Calculated properties

SnSiGe2 (Pm, #6), +2% uniaxial strain along [001] / GGA-PBEsol / strain energy per atom 3.466 meV per atom / uniaxial stress (tension positive) 2.300 GPa
TiMo2NbS8 (P3m1) / PBE+D3(BJ) / density of states N(E) averaged over approximately E_F ± 0.4 eV 0.300 states/eV per atom
CuAu-ordered InGaSb2 (P-4m2), -4.5% biaxial strain in the (110) plane, other dimensions held / GGA-PBE / strain energy per atom 43.60 meV per atom / mean in-plane stress σ_∥ (positive = tensile) -5.148 GPa
fcc In / DFT-LDA / volume per atom 24.8 Å^3/atom; vs experimental value: In (I4/mmm): volume = 26.02 Å³/atom (diffraction)
V3B4 (Immm), -1.6% biaxial strain in the (001) plane / optB88-vdW / volume per atom 8.3 Å^3/atom; vs experimental value: unstrained V3B4 (Immm): volume = 8.52 Å³/atom (diffraction)
Cs3AuTe (P6_3/mmc, #194) / r2SCAN meta-GGA / electron band mass 0.59 m_e
LiO4I, ultrathin sheet / PBE0@PBE / calculated bandgap energy 5.55 eV
orthorhombic BaTiO3 / GGA-PBE / formation energy -3.07 eV atom⁻¹; vs experimental value: BaTiO3 (P4mm): formation enthalpy = -1659.8 kJ/mol (298 K)
MgZnSi2N4 (Pc), +2% biaxial strain in the (001) plane / GGA-PBE / calculated bandgap energy 3.21 eV
Li2Al2SiGe3O12 (P1, #1), +0.8% uniaxial strain along [100] / GGA-PBE / electron band mass 0.44 m_e
ScVAs3I3 (Pm, #6), -2.4% biaxial strain in the (001) plane / DFT-LDA / magnetization M 0.28 μB/atom
HfTa2N3 (P-3m1, #164), on the lattice of HfZr2N3 / GGA-PBEsol / calculated bandgap energy 0.00 eV
Ti3CN2 (C2/m), C2/m order / r2SCAN meta-GGA / formation energy -1.70 eV atom⁻¹
Zr2SSeTe2 (P3m1, #156) / DFT-LDA / volume per atom 25.7 Å^3/atom
Ba2TiSnO6 (P4/mmm, #123) / HSE06 hybrid DFT / calculated bandgap energy 3.66 eV
HfZrO4 (Pc) / HSE06@PBE / calculated bandgap energy 6.04 eV